DFT-PBE run on ordered In₀.₇₅Ga₀.₂₅Te, freestanding sheet, +3% in-plane biaxial strain finished: ionization potential = 5.31 eV
rev-vdW-DF2 run on H2NiO2 (P-3m1), -0.75% biaxial strain in the (0001) plane finished: net moment = 0.40 μB per atom
DFT (LDA) run on Ni₆Si₂Ge (P6̄, no. 174), at 15 GPa finished: volume = 10.0 Å³ per atom
PET-OMat-S (machine-learned potential) run on Ba₂TiSnO₆ (P4/mmm, no. 123), uniaxial [110] strain of +3% finished: energy relative to the unstrained cell = 8.812 meV/atom, uniaxial stress, positive in tension = 6.674 GPa
rev-vdW-DF2 run on CrS₂ (Fd3̄m, no. 227), starting from the Fd-3m phase finished: density of states within about 0.4 eV of the Fermi level = 0.690 states/eV per atom, spin polarisation near the Fermi level = 79.14 %, largest spin moment on one atom = 2.266 μB, energy relative to the octahedral (1T) structure = 28.07 meV/atom
PBE+D3(BJ) run on Ga8Se7S (P3m1), -1% biaxial strain in the (0001) plane finished: energy relative to the unstrained cell = 1.923 meV/atom, mean in-plane stress, positive in tension = -1.181 GPa
MEAM (force field) run on MnFeNi6 (P4/mmm) finished: bulk modulus = 180 GPa
rev-vdW-DF2 run on FeSe (Cmme), at 2 GPa finished: density of states within about 0.4 eV of the Fermi level = 0.669 states/eV per atom, largest spin moment on one atom = 1.274 μB
MACE-MPA-0 (machine-learned potential) run on rock-salt RbF (Fm3̄m, no. 225) finished: longitudinal speed of sound in a polycrystal = 3.294 km/s, transverse speed of sound in a polycrystal = 1.859 km/s, elastic Debye temperature = 215.2 K [lab value: longitudinal speed of sound = 3.42 km/s (rock salt, polycrystal), transverse speed of sound = 1.82 km/s (rock salt, polycrystal), Debye temperature = 224 K (from elastic constants)]
DFT-PBEsol run on ZrSi₄C₅ (R3m, no. 160) finished: density = 3.841 g/cm³, mean distance to the nearest neighbour = 1.918 Å, lattice constant a = 3.153 Å, lattice constant c = 39.71 Å, mean distance from the Zr site to its 4 nearest neighbours = 2.123 Å
DFT-r2SCAN run on CaSO₄ (F4̄3m, no. 216), uniaxial [111] strain of +2% (remark: without LO-TO splitting) finished: top optical phonon = 1124 cm⁻¹ [lab value: unstrained CaSO4 (Cmcm): highest zone-centre phonon = 1160 cm⁻¹ (Raman)]
DFT-r2SCAN run on HgNCl (P2₁/c, no. 14), at 4 GPa finished: hole mass (harmonic mean over directions) = 0.452 m_e
GLLB-SC run on wurtzite ZnO (P63mc), -0.75% biaxial strain in the (0001) plane finished: calculated smallest direct gap = 2.230 eV [lab value: unstrained ZnO (adamantine, P63mc): band gap = 3.3 eV (300 K)]
PET-OMat-S (machine-learned potential) run on Mo (Fm3̄m, no. 225) finished: volume = 16.0 Å³ per atom [lab value: Mo (Im-3m): volume = 15.58 Å³/atom (diffraction)]
BKS (force field) run on alpha-quartz SiO2 (P3121) finished: volume = 12.7 Å³ per atom [lab value: volume = 12.58 Å³/atom (diffraction)]
DFT-PBEsol run on B-Nb₂O₅, under uniaxial strain of +1.6% in the [010] direction, other dimensions fixed (remark: doubtful) finished: hole mass (harmonic mean over directions) = 2.713 m_e
optB88-vdW run on hcp Au (P63/mmc), +1% biaxial strain in the (11-20) plane, other dimensions held (remark: doubtful) finished: density of states within about 0.2 eV of the Fermi level = 0.296 states/eV per atom
DFT-PBE run on CuInSn₂O₆ (R3, no. 146) finished: energy of formation = -1.35 eV per atom
RPBE run on TaVF (Cm, no. 8) finished: calculated band gap = 0.00 eV
DFT-PBE run on ZrTaSi₂ (P4/mmm, no. 123) finished: density of states within about 0.2 eV of the Fermi level = 0.534 states/eV per atom, mean Fermi velocity = 4.490 10⁵ m/s
PBE0@PBE run on SrSe (Fm-3m), on the lattice of SrS finished: calculated band gap = 3.58 eV [lab value: unstrained SrSe (Fm-3m): band gap = 3.81 eV (single crystal, optical spectra)]
revPBE run on Na₂TaBiO₆ (P4/mmm, no. 123) (remark: doubtful: it includes the strain energy of another functional's geometry) finished: energy of formation = -1.65 eV per atom
DFT-r2SCAN run on TiTaNbN₃ (Imm2, no. 44), +1.2% isotropic strain within the (010) plane finished: longest distance from Ta to its first shell of neighbours = 2.202 Å, strain normal to the (010) plane = -0.556 %
PBE+D3(BJ) run on TiSn3S3Se5 (P3m1) (remark: doubtful: the gap is so narrow that the bands may be inverted) finished: mean electron mass = 0.76 electron masses
DFT-PBE run on rock-salt HfN (Fm-3m), -2.4% biaxial strain in the (001) plane finished: density of states within about 0.2 eV of the Fermi level = 0.287 states/eV per atom, mean Fermi velocity = 11.18 10⁵ m/s
PBE+D3(BJ) run on hcp Mg, +3% isotropic strain within the (101̄0) plane finished: volume = 22.5 Å³ per atom [lab value: unstrained Mg (P63/mmc): volume = 23.79 Å³/atom (diffraction)]
DFT (LDA) run on ordered Sn₂.₅Ge₀.₅C₂ (R3m, no. 160) finished: density of states within about 0.2 eV of the Fermi level = 0.331 states/eV per atom
DFT-PBEsol run on Ga₅ScN₆ (R3, no. 146), same cell size and shape as Ga₅AlN₆ finished: calculated band gap = 2.63 eV
DFT (LDA) run on PbSnO₂ (P4mm, no. 99) finished: elastic constant C33 = 36.50 GPa, elastic constant C44 = 25.56 GPa, Poisson's ratio (Hill average) = 0.281
EAM (force field) run on FePt2Ni (P3m1) finished: bulk modulus = 198 GPa
DFT-PBE run on LaYPt4Ge4 (P4mm) finished: density of states at the Fermi level = 0.552 states/eV per atom
DFT-PBEsol run on ordered Cu₃Al₀.₅Ga₀.₅ (Pmm2, no. 25), at 15 GPa finished: density of states within about 0.2 eV of the Fermi level = 0.291 states/eV per atom